{"compound": "MgHgS2", "space_group": "P-4m2", "method": "LDA", "E_form [eV atom⁻¹]": -0.90}
{"compound": "wurtzite HgTe", "space_group": "P63mc", "method": "PBEsol", "atomic volume [Å3/atom]": 34.6, "measured": "HgTe (F-43m): volume = 33.85 Å³/atom (diffraction)"}
{"compound": "GaAlSb2", "space_group": "P-4m2", "system": "+1.2% biaxial strain in the (001) plane", "method": "r2SCAN", "out-of-plane strain ε_⊥ for the (001) orientation [%]": -1.120}
{"compound": "AlBP2", "space_group": "P-4m2", "system": "-2% uniaxial strain along [100]", "method": "PBE+D3", "atomic volume [Å3/atom]": 15.6}
{"compound": "GeSiC2", "space_group": "P-4m2", "system": "under uniaxial strain of -1% in the [001] direction", "method": "PBEsol", "mean transverse normal strain [%]": 0.267}
{"compound": "HfZn3", "space_group": "Fm-3m", "method": "PBEsol", "remark": "without LO-TO splitting", "highest optical phonon frequency at Γ [cm⁻¹]": 188}
{"compound": "calcite-type AlBO3", "method": "LDA", "electron band mass [mₑ]": 0.96}
{"compound": "YCuAs2", "space_group": "P4/nmm", "method": "PBEsol", "atomic volume [Å3/atom]": 18.1, "measured": "volume = 18.67 Å³/atom (293 K, diffraction)"}
{"compound": "Fe2ZrSi2", "space_group": "I4/mmm", "method": "LDA", "DOS within ~0.2 eV of E_F [states/eV per atom]": 0.772}
{"compound": "cubic Na3Sb", "method": "PBEsol", "atomic volume [Å3/atom]": 25.8, "measured": "Na3Sb (P63/mmc): volume = 29.48 Å³/atom (diffraction)"}
{"compound": "TiTaC2", "space_group": "P4/mmm", "method": "r2SCAN", "atomic volume [Å3/atom]": 10.7}
{"compound": "InBN2", "space_group": "P-4m2", "system": "ε_biax = -1% in the (001) plane", "method": "PBEsol", "speed of sound (shear waves, polycrystal) [km s⁻¹]": 4.211, "Debye temperature from elastic wave velocities [K]": 654.4}
{"compound": "half-Heusler TiCoSb", "space_group": "F-43m", "system": "at 4 GPa", "method": "PET-OMAD-S (machine-learned potential)", "lowest zone-centre optic mode frequency (negative when imaginary) [cm⁻¹]": 243.5, "mean κ_lat (T = 300 K) [W/m-K]": 20.32, "average lattice thermal conductivity of the isotopically pure crystal at 300 K [W/m-K]": 20.70, "measured": "TiCoSb (F-43m) at ambient pressure: thermal conductivity = 19 W/(m K) (polycrystal, 295 K)"}
{"compound": "anatase TiO2", "space_group": "I4_1/amd", "method": "PBE", "harmonic mean of the directional hole effective masses [mₑ]": 1.489, "measured": "hole mass = 0.8 m_e (anatase)"}
{"compound": "NiPt3Al4", "space_group": "Im-3m", "method": "PBEsol", "ρ [g/cc]": 11.33, "mean NN distance [Å]": 2.616, "a-axis length [Å]": 6.041, "mean Ni–neighbor distance (8 nearest neighbors) [Å]": 2.616, "mean Pt–neighbor distance (8 nearest neighbors) [Å]": 2.616}
{"compound": "GePbC2", "space_group": "P-4m2", "method": "PET-MAD-S 1.6+D3(BJ) (machine-learned potential)", "polycrystalline shear modulus in the Voigt-Reuss-Hill approximation [GPa]": 85.14, "polycrystalline Young's modulus (Hill) [GPa]": 209.8, "C11 [GPa]": 273.9, "C12 [GPa]": 31.49, "C13 [GPa]": 91.07, "C33 [GPa]": 201.3}
{"compound": "MgO", "space_group": "Fm-3m", "system": "at 12 gigapascals", "method": "rigid-ion Morse (force field)", "atomic volume [Å3/atom]": 9.0, "measured": "MgO (Fm-3m) at ambient pressure: volume = 9.35 Å³/atom (300 K, diffraction)"}
{"compound": "AlBAs2", "space_group": "P3m1", "method": "RPBE", "remark": "doubtful: the gap is so narrow that the bands may be inverted", "harmonic mean of the directional hole effective masses [mₑ]": 0.191}
{"compound": "tetragonal ZrO2", "system": "+3% strain along the [110] axis, no transverse cell relaxation", "method": "LDA", "elastic strain energy [meV per atom]": 14.68, "uniaxial stress (tension positive) [GPa]": 14.13}
{"compound": "cubic BN", "method": "rev-vdW-DF2", "atomic volume [Å3/atom]": 5.9, "measured": "volume = 5.91 Å³/atom (diffraction)"}
{"compound": "matlockite-type BaFCl", "space_group": "P4/nmm", "system": "at 6 gigapascals", "method": "LDA", "calculated E_gap [eV]": 4.85}
{"compound": "Hf2CO", "space_group": "R3m", "system": "fixed Hf2CN cell", "method": "r2SCAN", "remark": "doubtful", "average electron speed at the Fermi level [10⁵ m/s]": 3.470}
{"compound": "alpha-BeSO4", "system": "ε_biax = -1% in the (001) plane", "method": "LDA", "calculated E_g^dir [eV]": 7.371}
{"compound": "alpha-MoB2", "space_group": "P6/mmm", "system": "at 12 GPa", "method": "PBEsol", "lowest zone-centre optic mode frequency (negative when imaginary) [cm⁻¹]": 323.7}